Calculated properties

r²SCAN+rVV10 gives As4S5 [P21/m] a volume of 25 Å³/atom. Experimentally, As4S5 (P21/m) has a volume of 25.16 Å³/atom (diffraction).